Calculated properties

## CaLaFe2C2 in Imma, No. 74
r2SCAN results
computed electronic band gap: 0.00 eV

## Cd4SbAs3Br4 in Cm, No. 8
r²SCAN+D3(BJ) results
remark: doubtful: it relaxed to a cell whose proportions differ from the given one's by over 8%
cell volume per atom: 30.3 A^3/atom

## KCN in Pmmn, +6.75% shear strain between [001] and [100]
r2SCAN results
computed electronic band gap: 5.64 eV

## La4Au2Zn3Ag3 in Fmm2, No. 42
r2SCAN results
ρ: 8.527 g/cm3
avg. NN distance rNN: 2.852 angstrom
cell length a: 7.570 angstrom
unit-cell parameter b: 9.316 angstrom
cell length c: 16.23 angstrom
mean nearest-neighbour (NN) distance of silver for a coordination number of 3: 2.731 angstrom

## Sn4Te4SeS in P2/m
r²SCAN+rVV10 results
DOS within ~0.4 eV of EF: 0.420 states/eV per atom
maximum zone-centre phonon frequency ω_max of the modelled cell: 181.7 cm⁻¹
alloy formation enthalpy from the R-3m parent compounds Sn2Te2Se and Sn2Te2S: 2.209 meV/atom

## NiHf in P2_1/m, No. 11
HSE06 results
lowest zone-center optical phonon frequency (negative if imaginary): 92.47 cm⁻¹

## B19 WIr, biaxially strained by +1.5% in the (100) plane
MS1 results
cell volume per atom: 14.9 A^3/atom
observed: unstrained WIr (Pmma): volume = 14.78 Å³/atom (diffraction)

## NbNiPt in C2/c, No. 15
HSE06 results
cell volume per atom: 14.3 A^3/atom

## BaSrMgMoO6 in F-43m
HSE06 results
computed electronic band gap: 3.44 eV

## AgCu in Pm-3m
PBEsol+SOC results
DOS within ~0.2 eV of EF: 0.288 states/eV per atom
mean carrier speed at the Fermi energy: 12.45 10⁵ m/s
C11: 136.0 GPa
C12: 137.3 GPa
C44: 81.82 GPa

## ScAlN2 in P4/mmm, at 6 GPa
HSE06 results
computed minimum direct energy gap: 1.756 eV

## CaRuCoAs2 in I-4m2, No. 119
HSE06 results
remark: doubtful: it relaxed to a cell whose proportions differ from the given one's by over 8%
DOS within ~0.2 eV of EF: 0.239 states/eV per atom
Voigt–Reuss–Hill shear modulus: 67.84 GPa
isotropic Young's modulus in the Voigt–Reuss–Hill (VRH) scheme: 168.2 GPa
C11: 230.1 GPa
C12: 78.78 GPa
C13: 67.94 GPa

## Sr2SBr2 in R-3m, No. 166
r²SCAN+D3(BJ) results
computed electronic band gap: 4.03 eV

## RuIr5 in Cmmm, +2% biaxial strain in the (001) plane
r2SCAN results
cell volume per atom: 14.4 A^3/atom

## Mo2CP in P6_3/mmc, No. 194
LAK results
DOS within ~0.2 eV of EF: 0.722 states/eV per atom

## In3Al2GaN6 in C2/m, No. 12
PET-OMat-S (machine-learned potential) results
formation energy per atom: -0.19 eV per atom

## BaZrO3 in C222_1, No. 20, at the lattice parameters of BaTiO3
r2SCAN results
remark: without LO-TO splitting
highest-frequency Γ mode without LO–TO splitting: 974 cm⁻¹
observed: unstrained BaZrO3 (cubic perovskite, Pm-3m): highest zone-centre phonon = 516 cm⁻¹ (single crystal, infrared reflectivity with Kramers-Kronig analysis)

## Ca2SnGeSe4 in P2/m
r2SCAN results
cell volume per atom: 25.9 A^3/atom

## Pd2AgB in R3m
PBEsol results
C13: 142.1 GPa
C33: 213.6 GPa
C44: 48.57 GPa
direction-averaged ωp: 5.885 eV
Drude ħω_p (ab-plane component): 5.407 eV
c-axis unscreened plasma energy: 6.742 eV

## BaZnF5 in C2/c, No. 15
r2SCAN results
lowest zone-center optical phonon frequency (negative if imaginary): -25.13 cm⁻¹

## Sr4TiSnO8 in C2/m, No. 12
HSE06 results
remark: doubtful: it includes the strain energy of another functional's geometry
alloy formation enthalpy from the Cmce parent compounds Sr2SnO4 and Sr2TiO4: 5.434 meV/atom

## ZrPdGe2 in P4/nmm, No. 129
SevenNet-l3i5 (machine-learned potential) results
remark: without LO-TO splitting
highest-frequency Γ mode without LO–TO splitting: 207 cm⁻¹

## CrSnO2 in P6_3/mmc, No. 194, biaxially strained by +1.5% in the (11-20) plane, cell otherwise fixed
PBEsol results
maximum local spin moment: 2.564 μB
strain energy per atom: 6.059 meV/atom
mean in-plane stress σ∥ (positive = tensile): 4.793 GPa

## Ba2Ge in Fm-3m
PET-OMAD-S (machine-learned potential) results
cell volume per atom: 41.4 A^3/atom
observed: Ba2Ge (Pnma): volume = 38.42 Å³/atom (diffraction)